Formula	Space group	System	Theory	Result	measured
Na4Sn3O8	P4_132	-	r²SCAN	net magnetization 0.00 μ_B/atom	-
MgRh6BeP3	P-6m2	-	linear response in PBEsol	electron-phonon coupling constant 0.35	-
Li2MnBr4	Cmmm	-	r2SCAN+U	ΔEf -1.54 eV/atom	-
CaIn2Te4	I-42m	-	r2SCAN+rVV10	ΔEf -0.73 eV/atom	-
Li2BeGeO4	Pc	-	HSE06	calculated bandgap 6.60 eV	-
YRuPO	P4/nmm	wavelength: 633, thickness: 10	r²SCAN	chroma C* 1; α_sol (flat surface) 62 %; luminous transmittance T_lum at a film thickness of 10 nm 31 %; energy width of the hyperbolic regime 0.46 eV	-
FeB-type MnB	Pnma	-	r²SCAN	net magnetization 1.04 μ_B/atom	saturation moment per atom 0.96 μB
Na3PO4	Cmcm	-	r2SCAN+rVV10	min ω_opt(Γ) 16 cm-1; max. Gamma-point phonon frequency (incl. LO/TO splitting) 1103 cm-1	-
Ba2IrO4	I4/mmm	-	r2SCAN, for the best-conducting or the mean polarisation	ħω_p of the lowest plasmon (most conductive polarisation or polarisation average) 1.30 eV	-
Sr2BeMoN4	I-4	gap: HSE06, wavelength: 589, thickness: 500	PBE	calculated Kane energy at the minimum direct band gap 0.85 eV	-
anti-Ruddlesden-Popper Ca4Sb2O	-	-	G0W0 with spin-orbit coupling	calculated bandgap 1.96 eV	-
CaPb2Cl6	I4/mmm	-	HSE06	calculated Eg^dir 4.92 eV	-
K2HBr5	P2/m	-	r2SCAN+rVV10	net magnetization 0.00 μ_B/atom	-
ZrICl	C2/m	-	r²SCAN	cell volume per atom 28.5 Å3/atom	-
Nb3TeBr7	P3m1	-	r2SCAN+rVV10 with independent particles and G0W0's gap, at 1064 nm	refractive-index anisotropy Δn at 1064 nm (when below the direct energy gap) 0.325; refractive index at 1064 nm (for photon energies below the direct gap) 2.83	-
PtGaGe	F-43m	-	isotropic Eliashberg theory in PBEsol	isotropic Migdal–Eliashberg critical temperature 1.4 K	-
Ca3La(BO3)3	Ama2	-	HSE06	calculated bandgap 6.05 eV	-
layered antiperovskite Na4OI2	-	-	r2SCAN+rVV10	mass density 3.58 g/cm3; signed distance to the hull of all other phases (positive above) -6 meV/atom; cohesive energy (E_coh) 2.93 eV/atom	-
Pt2CuIn	P4/mmm	-	r²SCAN	signed distance to the hull of all other phases (positive above) 9 meV/atom; DOS at EF 0.26 per eV per atom	-
Tl2SnCl6	Fm-3m	-	r2SCAN, of the electrons alone, at long wavelengths	birefringence 0.000; real part of the refractive index 1.936	refractive index 1.886 (powder, at 589 nm, grain immersion in white light)
AgPbMgF5	Pbcn	-	r²SCAN	static dielectric constant ε0 24.1	-
Li2CaAl	Fm-3m	-	linear response in PBEsol	electron-phonon coupling constant 0.53	-
layered LiVO2	-	-	r2SCAN+U	mass density 4.17 g/cm3; signed distance to the hull of all other phases (positive above) -46 meV/atom	density 4.4 g/cm³
K2CdI2F2	I4/mmm	-	LDA	net magnetization 0.00 μ_B/atom	-